Simulation summary

PET-OMat-S+D3(BJ) (machine-learned potential) gives substitutional Sb on the Sn site (next to 2 S and 4 Se) in HfSnSSe₃ in P2/m, monoclinic (1 out of 4) a substitutional energy of 0.51 eV.

PET-OMat-S (machine-learned potential) predicts that a (110)-oriented EuHg surface in Pm-3m, cubic (5.4 Å thick film) has a γ_surf of 0.47 J m-2.

MACE-MPA-0 (machine-learned potential) gives Cr₈Co in I4/mmm, tetragonal an isotropic shear modulus μ (Hill approximation) of 108.4 GPa, a Young's modulus (Voigt–Reuss–Hill average) of 270.0 GPa, a stiffness matrix element C11 of 338.3 GPa, a stiffness matrix element C12 of 93.03 GPa, a stiffness matrix element C13 of 97.11 GPa and a stiffness matrix element C33 of 341.1 GPa.

SOGGA11 gives substitutional Ni on the Pt site in Mg₅YPt in Cmcm, orthorhombic (1 out of 6) (remark: doubtful: it includes the strain energy of another functional's geometry) a substitutional energy of 2.04 eV.

PET-MAD-S 1.6 (machine-learned potential) predicts that Zn substituting for Al (site 5 of 5) in Ni2Al9 in P21/c (1 in 36) has a substitutional energy of 0.18 eV.

PET-OMat-S (machine-learned potential) predicts that a neutral B interstitial in Ti2B3 in Cmcm (50-atom cell, B-rich) has a formation enthalpy of 2.63 eV.

DFT (PBEsol) predicts that a neutral N vacancy in Zr6C3N2 in C2/m (33-atom cell) has an electronic DOS in a window of about ±0.4 eV centered on the Fermi energy of 0.309 states/eV per atom.

r2SCAN meta-GGA predicts that a neutral Zr interstitial in Zr2S3 in P-31c (40-atom cell) has a maximum host-atom displacement of 0.075 angstrom.

HSE12s predicts that the (010) surface of Sr2AgAl in P21/m (11.6 Å film) (remark: doubtful: it includes the strain energy of another functional's geometry) has a γ_surf of 0.61 J m-2.

rMGGAC gives a (110) film of WRh (roughly 8 Å in thickness, corresponding to a {100} face of the cubic parent) a calculated band gap E_g of 0.00 eV.

r2SCAN meta-GGA predicts that a neutral O interstitial in MgMnO2 in P21/m (32-atom cell, from the pure elements) has a formation enthalpy of 2.05 eV.

HSE06 hybrid DFT predicts that Sb substituting for S in InS in Pnnm (1 in 16) (remark: doubtful: it includes the strain energy of another functional's geometry) has a substitutional energy of 2.31 eV.

r2SCAN meta-GGA predicts that substitutional Mn on the Fe site in FeCo₃PtNi₃ in R-3m, rhombohedral (1 out of 4) has an electronic DOS in a window of about ±0.4 eV centered on the Fermi energy of 0.838 states/eV per atom, a spin polarization near E_F of -68.29 %, a total spin magnetic moment of the cell of 45.32 μB and a largest atomic spin magnetic moment of 3.699 μB.

optB88-vdW gives a neutral Pd monovacancy (next to 3 Mg, 7 Pd and 2 Sb) in MgPd₄Sb in C2/m, monoclinic (36-atom supercell, elemental reference states) (remark: doubtful: it includes the strain energy of another functional's geometry) a formation enthalpy of 0.30 eV.

r2SCAN+SOC predicts that a (110)-oriented Rh₈Sn surface in I4/mmm, tetragonal (11.5 Å thick film) has a work function of 4.92 eV.

HSE06+D3(BJ) gives a neutral Hf monovacancy (site 3 of 3) in Hf₃TaS₇Se in P3m1, trigonal (36-atom supercell, elemental reference states) (remark: doubtful: it includes the strain energy of another functional's geometry) a formation enthalpy of 8.28 eV.

DFT (PBEsol) gives a (100) film of Ir₄Al (~9 Å slab cut parallel to {310} of the cubic parent structure, with Pt occupying the outermost Ir sites) an average nearest-neighbour interatomic distance of 2.607 angstrom, a z_max − z_min of the atomic positions of 8.218 angstrom and a substituent–host NN distance in the slab of 2.545 angstrom.

TM gives Ta2W in P-3m1 an electronic DOS in a window of about ±0.2 eV centered on the Fermi energy of 0.942 states/eV per atom and an average band velocity magnitude at E_F of 4.604 10⁵ m/s.

r2SCAN meta-GGA predicts that a neutral Si vacancy (site 4 of 6) in SnSi6Ge7 in Cm (42-atom cell, from the pure elements) (remark: doubtful) has a formation enthalpy of 2.80 eV.

TASK gives substitutional Pd on the Al site in CaTi2O4-type magnesium aluminium oxide (1 out of 12) a total spin magnetic moment of the cell of 0.997 μB and a largest atomic spin magnetic moment of 0.613 μB.

r2SCAN meta-GGA gives substitutional Mg on the Sn site in cassiterite (tin(IV) oxide) (1 out of 8) a lattice constant a of 4.773 angstrom, a length of lattice vector c of 3.196 angstrom, an average bond length at the dopant site (6 nearest neighbors) of 2.071 angstrom and a lattice volume change on a per-atom basis of -0.047 %.

HSE12s+SOC gives a (11-20)-oriented Ba₂AuN surface in R-3m, rhombohedral (14.0 Å thick film) an electron affinity of 1.98 eV.

r2SCAN meta-GGA gives In₅Ga₂Te₅Se₂ in P1, triclinic an electronic DOS in a window of about ±0.4 eV centered on the Fermi energy of 0.383 states/eV per atom.

HSE06 hybrid DFT predicts that a (100)-oriented UNi₂P₂ surface in I4/mmm, tetragonal (7.4 Å thick film) (remark: doubtful: it includes the strain energy of another functional's geometry) has a γ_surf of 1.74 J m-2.

r2SCAN+SOC predicts that a neutral Cu-on-Au antisite in AgCu4AuSn2 in Amm2 (32-atom cell, from the pure elements) (remark: doubtful: it includes the strain energy of another functional's geometry) has a formation enthalpy of 0.22 eV.

MS0 predicts that ScIn₂AlN₄ in I-4, tetragonal has an electron effective mass of 0.32 m₀.

DFT (PBEsol) predicts that CePt in Cmcm, orthorhombic has a lattice constant a of 3.789 angstrom, a lattice constant b of 10.91 angstrom, a length of lattice vector c of 4.342 angstrom, a crystal density of 12.40 g/cc, an average nearest-neighbour interatomic distance of 2.919 angstrom and a shortest interatomic distance d_min of 2.919 angstrom. In experiments on CePt (Cmcm), a = 3.884, b = 10.845, c = 4.516 Å (diffraction, on the paper's own axes).

r2SCAN meta-GGA gives Mn substituting for Sc (6-fold site) in Sc3Cu4Ge4 in C2/m (1 in 9) an electronic DOS in a window of about ±0.4 eV centered on the Fermi energy of 0.251 states/eV per atom, a spin polarization near E_F of 6.18 %, a total spin magnetic moment of the cell of 3.816 μB and a largest atomic spin magnetic moment of 4.205 μB.

HSE06 hybrid DFT gives a sheet of Ge₂SbSe₃ in P2₁/m, monoclinic (2L) a work function of 5.20 eV.

r2SCAN+D4 gives CuAgSi4P6 in Cm an atomic volume of 18.4 Å³ per atom.

HISS predicts that a (101)-oriented BaFe₂Si₂ surface in I4/mmm, tetragonal (11.4 Å thick film) (remark: doubtful: it includes the strain energy of another functional's geometry) has a γ_surf of -1.41 J m-2.

DFT-LDA predicts that Pt₅S₃Se₆Te in P3m1, trigonal has an electronic DOS in a window of about ±0.4 eV centered on the Fermi energy of 0.276 states/eV per atom.